[r²SCAN+U] Mg2HfTiO6 (space group R-3): G-modulus = 87 GPa, elastic modulus = 222 GPa
[HSE] Ca7Cu8NiO16 (space group #38): mass per unit volume = 4.81 g/cm³, signed distance to the hull of all other phases (positive above) = 51 meV atom⁻¹
[r²SCAN+rVV10, with faces that a learned potential relaxed and DFT didn't] Na2ZnSn2As4 (space group P-4m2): nanoparticle formation energy ΔEf at a size of 5 nm, using slab models relaxed only with a machine-learned interatomic potential = -0.210 eV atom⁻¹
[r²SCAN] W2AlB2 (space group #119): G-modulus = 174 GPa, elastic modulus = 433 GPa
[r²SCAN+rVV10] Li2Mg2Hg3Al2S9 (space group #8): volume per atom = 22.0 Å³ per atom
[r²SCAN] Mn3Rh4PdAgIn3 (space group #4): formation energy = -0.45 eV atom⁻¹
[r²SCAN] CaLu2O4 (space group Cmcm), (130) surface: specific surface energy = 1.12 J/m^2
[r²SCAN+U] Y7Cu16TiO32 (space group #1): bulk modulus K = 175 GPa
[r²SCAN] Ti3GaO (space group #63): G-modulus = 82 GPa, elastic modulus = 211 GPa
[r²SCAN] SrLaAlSiO6 (space group F-43m): bulk modulus K = 217 GPa
[the study of a defect (r²SCAN+rVV10, against HSE06's band edges)] K2AgSb (space group #63), H_i defect: defect formation energy at mid-gap under the most favorable growth conditions = 1.47 eV, ΔE_form(H_i, q = +1) at the VBM = 0.63 eV
[HSE] GdTaO4 (space group P2/c): calculated Eg = 5.71 eV
[r²SCAN] Cs2SrTaO4F (space group #63): volume per atom = 21.2 Å³ per atom
[r²SCAN] CaGe(BO3)2 (space group #148): mass per unit volume = 3.82 g/cm³, signed distance to the hull of all other phases (positive above) = 6 meV atom⁻¹, cohesive energy per atom = 6.14 eV atom⁻¹
[HSE] ordered Sr0.2Ca0.8O (space group #87): calculated Eg = 5.17 eV
[r²SCAN] Sr7Ga2Te8 (space group #166): mass per unit volume = 4.75 g/cm³, signed distance to the hull of all other phases (positive above) = 123 meV atom⁻¹, cohesive energy per atom = 3.75 eV atom⁻¹, total density of states (TDOS) at EF = 0.24 per eV per atom
[HSE06+D3] Cs4Mg3As2S2 (space group P2): magnetization M = 0.00 μB/atom
[r²SCAN+rVV10] KYMgGe2Se6 (space group #149): G-modulus = 13 GPa, elastic modulus = 33 GPa
[r²SCAN] Cs6PtGa4S10(110) surface (space group #2): specific surface energy = 0.16 J/m^2
[HSE] Gd2Cr3O12 (space group #15): calculated Eg = 3.53 eV
[r²SCAN+rVV10] PdS2 (space group #14): bulk modulus K = 49 GPa
[HSE] Na2SiO3 (space group #36): calculated Eg = 5.78 eV
[r²SCANh] SrTe2O7 (space group P212121): formation energy = -1.49 eV atom⁻¹
[r²SCAN+rVV10] Li3BiZn2O6 (space group #151): bulk modulus K = 112 GPa
[r²SCAN] CuZn2GaTe4 (space group I-42m): ion-clamped dielectric constant (r²SCAN) = 9.38
[HSE] Bi4O7 (space group P-1): volume per atom = 15.7 Å³ per atom [measured: volume 15.47 Å³/atom (diffraction)]
[G₀W₀@r²SCAN] Ba2Sr2O(O2)3 (space group #123): calculated G₀W₀ quasiparticle band gap = 4.23 eV
[r²SCAN+rVV10] K2HgGeSe4 (space group #121): G-modulus = 14 GPa, elastic modulus = 37 GPa
[r²SCAN+rVV10] SiN2 (space group #205): formation energy = -0.73 eV atom⁻¹
[r²SCAN] CaAl2S4(010) surface (space group #70) (remark: may be polar): specific surface energy = 1.36 J/m^2
[r²SCAN] LaTa3O9 (space group #176): formation energy = -2.96 eV atom⁻¹
[HSE] GaOF (space group #62): calculated Eg (direct) = 4.72 eV